Computed values

| Compound | Symmetry | System | experiment | Functional | Remark | Calculated smallest direct gap [eV] |
|---|---|---|---|---|---|---|
| ordered Ga$_{0.6}$Al$_{0.4}$P | R3m, no. 160 | (11$\bar{2}$0) surface plane, film thickness 5.8 Å | - | DFT-PBE | - | 0.623 |
| tetragonal PbO | - | two-dimensional structure, 3L | bulk PbO (P4/nmm): smallest direct gap 2.84 eV (300 K, optical absorption) | PBE0@PBE | - | 3.717 |
| ThCl4 | I41/amd | (110) surface, 9.0 Å film | - | DFT-r2SCAN | - | 4.112 |
| InI | Cmcm, no. 63 | (010) surface plane, film thickness 6.2 Å | - | PBE0@PBE | - | 3.297 |
| GeSe2 | I-42d | (110) surface, 15.0 Å film | bulk GeSe2 (P21/c): band gap 2.5 eV (crystalline) | DFT (LDA) | - | 1.334 |
| LuF$_{3}$ | P$\bar{3}$m1, no. 164 | (10$\bar{1}$0) surface plane, film thickness 10.1 Å | - | HSE06@PBE | - | 9.275 |
| Bi$_{5}$SbTe$_{9}$ | Cm, no. 8 | two-dimensional structure, 2L | - | HSE06@PBE | - | 0.822 |
| ordered Ga$_{0.2}$Al$_{0.8}$As | Imm2, no. 44 | (100) surface plane, film thickness 8.0 Å | - | HSE06@PBE | - | 1.779 |
| Si2N2O | Cmc21 | - | - | PBE0@PBE | - | 7.095 |
| NaC | I4$_{1}$/acd, no. 142 | (110) surface plane, film thickness 11.8 Å | - | PBE0@PBE | - | 5.180 |
| CsI | Fm-3m | (001) surface, 11.4 Å film | CsI (B2 (CsCl type), Pm-3m): band gap 6.4 eV (at zero pressure) | DFT (LDA) | - | 4.141 |
| anatase TiO$_{2}$ | I4$_{1}$/amd, no. 141 | (110) surface plane, film thickness 6.6 Å | bulk TiO2 (anatase, I41/amd): smallest direct gap 3.5 eV | DFT-HSE06 | - | 3.730 |
| ordered Ga$_{0.8}$Al$_{0.2}$As | Cm, no. 8 | (11$\bar{2}$0) surface plane, film thickness 6.0 Å | Ga0.8Al0.2As (alloy, F-43m): band gap 1.7 eV (film, host layers of quantum well solar cell) | HSE06@PBE | - | 1.166 |
| InScYN$_{3}$ | - | (010)-oriented slab, thickness t ≈ 7 Å (ordered-cell indices), Al substitution at the outermost Y sites | - | SCAN | - | 1.243 |
| MgTe | Fm-3m | (001) surface, 9.0 Å film | bulk MgTe (F-43m): band gap 3.6 eV | DFT-r2SCAN | - | 1.813 |
| ZnSiN$_{2}$ | P3m1, no. 156 | - | - | DFT-PBE | - | 0.610 |
| BiSbSeTe$_{2}$ | R3m, no. 160 | two-dimensional structure, 2L | - | HSE06@PBE | - | 0.737 |
| K4PtPd | R-3m | (11-20) surface, 8.0 Å film | - | vdW-DF | - | 0.689 |
| AlInGaN$_{3}$ | C2/m, no. 12 | (100) surface plane, film thickness 7.5 Å | - | DFT (LDA) | doubtful: the gap is so narrow that the bands may be crossed or inverted | 0.229 |
| HgTeWO$_{6}$ | P$\bar{4}$2$_{1}$m, no. 113 | (100) surface plane, film thickness 8.0 Å | - | HSE06@PBE | - | 3.770 |
| wurtzite ZnS | P6$_{3}$mc, no. 186 | (11$\bar{2}$0) surface plane, film thickness 5.7 Å | bulk ZnS (2H, P63mc): band gap 3.91 eV (2 K, gap at Gamma) | PBEsol+D3(BJ) | - | 2.794 |
| ordered Sn$_{0.25}$Si$_{0.75}$ | P$\bar{3}$m1, no. 164 | (10$\bar{1}$0) surface plane, 3.5-Å-thick slab passivated with hydrogen | - | revTPSS | - | 1.222 |
| rhombohedral BiI$_{3}$ | - | two-dimensional structure, 2L | bulk BiI3 (R-3): smallest direct gap 1.96 eV (single crystal, spectroscopic ellipsometry) | PBE+D3 | - | 2.470 |
| ordered In$_{0.75}$Al$_{0.25}$P | P3m1, no. 156 | - | In0.75Al0.25P (alloy, P63mc): band gap 2.05 eV (nanostructure, 300 K, cathodoluminescence) | WC | - | 1.009 |
| rutile HfO2 | P42/mnm | (100) surface, 9.7 Å film | bulk HfO2 (monoclinic, P21/c): smallest direct gap 5.61 eV (powder, 300 K, diffuse reflectance) | HSE06@PBE | - | 5.992 |
| SnGeBi4S8 | C2/m | - | - | DFT-HSE06 | - | 1.092 |
| ordered Mg$_{0.8}$Zn$_{0.2}$O | C2/m, no. 12 | (100) surface plane, film thickness 8.6 Å | - | DFT-PBEsol | doubtful: the gap is so narrow that the bands may be crossed or inverted | 0.129 |
| Zn$_{2}$HgMg$_{2}$Te$_{5}$ | R3m, no. 160 | (11$\bar{2}$0) surface plane, film thickness 4.5 Å | - | DFT-PBE | - | 2.132 |
| fluorite CdF$_{2}$ | Fm$\bar{3}$m, no. 225 | (111) surface plane, film thickness 9.3 Å | bulk CdF2 (Fm-3m): smallest direct gap 8.7 eV | revTPSS | - | 3.676 |
| Mo$_{2}$WS$_{3}$Se$_{3}$ | Cm, no. 8 | two-dimensional structure, 1 layer thick | - | optB88-vdW | - | 1.697 |
| ordered Sb$_{2}$Se$_{1.5}$S$_{1.5}$ | Pmn2$_{1}$, no. 31 | - | Sb2Se1.5S1.5 (alloy, Pnma): band gap 1.33 eV (nanostructure, optical absorption) | PBE+D3(BJ) | - | 0.934 |
| beta-Sn$_{3}$N$_{4}$ | - | (0001) surface plane, film thickness 5.2 Å | bulk Sn3N4 (Fd-3m): band gap 1.6 eV (powder, soft X-ray absorption and emission spectroscopy) | DFT-PBEsol | doubtful: the gap is so narrow that the bands may be crossed or inverted | 0.208 |